Simulation summary

In experiments on LiNiPO4 (Pnma), the optical gap is 5.1 eV (powder, main absorption edge in diffuse reflectance). With DFT-PBEsol, we obtain for beta′-LiNiPO4 (remark: doubtful: two programs disagree under PBEsol) a calculated widest gap near the Fermi level of 0.766 eV and a calculated gap between filled and empty levels of 0.766 eV. Calculations on Sr2SnI6 (R-3m, no. 166) with r2SCAN+rVV10 yield a calculated widest gap near the Fermi level of 2.078 eV and a calculated gap between filled and empty levels of 2.078 eV. Calculations on ordered LiSn0.5Ge0.5S2 (Cm, no. 8) with hybrid DFT (HSE06) yield a calculated widest gap near the Fermi level of 2.699 eV and a calculated gap between filled and empty levels of 2.699 eV. In experiments on undoped CdSnP2 (I-42d), the band gap is 1.16 eV (300 K, reflectance spectra). Calculations on substitutional Ga on the Sn site (GaSn) in chalcopyrite CdSnP2 (1 of 10 replaced) with hybrid DFT (HSE06) yield a calculated widest gap near the Fermi level of 1.201 eV and a calculated gap between filled and empty levels of 0.000 eV. Calculations on a neutral Sb vacancy (site 2 of 4) in Bi2Sb4Se3Te6 (P3m1) (45-atom cell) with HSE06+D3(BJ) yield a calculated widest gap near the Fermi level of 0.641 eV and a calculated gap between filled and empty levels of 0.000 eV. Calculations on Hg substituting for Cd (next to 4 Se) in Mg2Cd2Se3Te (Cm) (1 in 8) with hybrid DFT (HSE06) yield a calculated widest gap near the Fermi level of 1.801 eV and a calculated gap between filled and empty levels of 1.801 eV. Calculations on In2GaAl3Sb6 (Pmm2, no. 25) with hybrid DFT (HSE06) yield a calculated widest gap near the Fermi level of 1.116 eV and a calculated gap between filled and empty levels of 1.116 eV. With DD-r2SCANH, we obtain for substitutional Au on the Mg site (AuMg) in rocksaline MgMoN2 (1 of 8 replaced) (remark: doubtful: the moment doesn't fit the electron count, so bands are partly filled on this k-mesh) a calculated widest gap near the Fermi level of 0.791 eV, a calculated gap between filled and empty levels of 0.000 eV, a net spin moment of the cell of 0.774 μB and a largest spin moment on one atom of 0.241 μB.